DFT results

V2RhGa (P4/mmm) by r²SCAN -> volume per atom 13.7 Å^3/atom
Na2Cu7O2(SeO3)4Cl4 (P-1) by r²SCAN -> volume per atom 15.3 Å^3/atom; vs experiment: volume 15.14 Å³/atom (293 K, diffraction)
C36H30Br2MnO2P2 (P1) by r2SCAN+rVV10 -> volume per atom 11.1 Å^3/atom
NiRh4AuGa2 (P4/mmm) by r²SCAN -> volume per atom 13.9 Å^3/atom
Sc5Mn2Al4 (Pbam) by r²SCAN -> volume per atom 18.9 Å^3/atom
La6Ir2Te3Se (C2/m) by r2SCAN+rVV10 -> volume per atom 30.7 Å^3/atom
BaAuAmSe3 (Cmcm) by r2SCAN+rVV10 -> volume per atom 27.0 Å^3/atom
Ca2DyUO6 (R3) by r2SCAN+U -> volume per atom 14.7 Å^3/atom